compound & space group & case & method & remark & result & measured \\
\hline
stannite Cu₂CdSnS₄ & - & uniaxial [100] strain of +3.6% & HSE06 & - & volume 21.7 A^3/atom & - \\
ZrV3 & Fm-3m & - & PBEsol & - & θD^el 263.3 K & - \\
Au₃GeS₄ & I-42m & - & rev-vdW-DF2 & - & D(E) averaged from about 0.2 eV below to about 0.2 eV above EF 0.581 states/eV per atom & - \\
Ta2Al5Co & Cmmm & - & PET-OMat-S (machine-learned potential) & not the ground state & bulk modulus 130 GPa & - \\
Ba₃AlN₃ & P6₃/m & - & r2SCAN & - & volume 23.2 A^3/atom & - \\
SrNi2Cu3 & P6/mmm & - & r2SCAN & - & volume 14.8 A^3/atom & - \\
Ti2Al5 & C2/m & - & PBEsol+DMFT & - & highest long-lived on-site d-electron moment in the paramagnetic (PM) phase 0.230 μB; max. d-shell μ_inst 1.673 μB; quasiparticle mass renormalization 1.203 & - \\
delta-WN & P-6m2 & under +0.75% shear between [0001] and [1-100] & PBEsol & - & D(E) averaged from about 0.2 eV below to about 0.2 eV above EF 0.492 states/eV per atom; mean carrier speed at the Fermi energy 7.340 10⁵ m/s; strain energy 0.215 meV atom⁻¹; shear stress component 0.920 GPa & - \\
Ga₇P₄Sb₃ & R3m & - & PBEsol & - & bulk modulus 65 GPa & - \\
LiCu₂SbS₄ & I-42m & - & HSE06 & - & volume 20.4 A^3/atom & - \\
Cd₂Zn₂S₃Te & R3m & - & mBEEF & - & calculated Eg 0.24 eV & - \\
ScTe & P-6m2 & - & r2SCAN & - & volume 25.6 A^3/atom & ScTe (P63/mmc): volume 24.71 Å³/atom (293 K, diffraction) \\
RuRh2Pt & I-4m2 & - & PBEsol+SOC & - & D(E) averaged from about 0.2 eV below to about 0.2 eV above EF 1.212 states/eV per atom & - \\
SrS₂ & Immm & - & PBEsol & - & formation enthalpy -1.40 eV/atom & - \\
CaLuSeS & R3m & - & r2SCAN & - & D(E) averaged from about 0.2 eV below to about 0.2 eV above EF 0.325 states/eV per atom; mean carrier speed at the Fermi energy 6.665 10⁵ m/s & - \\
IrNiCu & P3m1 & - & LDA & - & calculated Eg 0.00 eV & - \\
AlGa3Sb3P & R3m & - & r2SCAN & - & mass density 4.931 g/cm³; average nearest-neighbor distance 2.513 angstrom; cell length a 8.442 angstrom; lattice parameter c 10.35 angstrom; average distance d_avg from Ga to the 4 nearest atoms 2.587 angstrom; average distance d_avg from Al to the 4 nearest atoms 2.592 angstrom & - \\
RbSnSb & P3m1 & - & TM & - & formation enthalpy -0.35 eV/atom & - \\
Ca₅Se₄Te & I4/m & - & WC & - & calculated Eg 1.77 eV & - \\
V5Mo2 & I4/mmm & at 5 GPa & PBEsol & - & calculated Eg 0.00 eV & - \\
BeCd2ZnTe4 & R3m & +3% biaxial strain in the (0001) plane & PET-OMAD-S (machine-learned potential) & - & strain energy 12.11 meV atom⁻¹; mean biaxial stress (tension positive) 2.155 GPa & - \\
Sn₃PbSSe₂Te & Pmm2 & - & r2SCAN & - & mass density 6.347 g/cm³; average nearest-neighbor distance 2.900 angstrom; cell length a 4.284 angstrom; lattice constant b 6.140 angstrom; lattice parameter c 8.763 angstrom; average distance d_avg from Pb to the 6 nearest atoms 3.095 angstrom & - \\
Rb₂AuAgSe₂ & C2/m & - & PET-OMAD-S (machine-learned potential) & without LO-TO splitting & highest Γ-point phonon frequency 260 cm^-1 & - \\
NbWTiC₃ & P3m1 & - & BEEF-vdW & - & formation enthalpy 0.04 eV/atom & - \\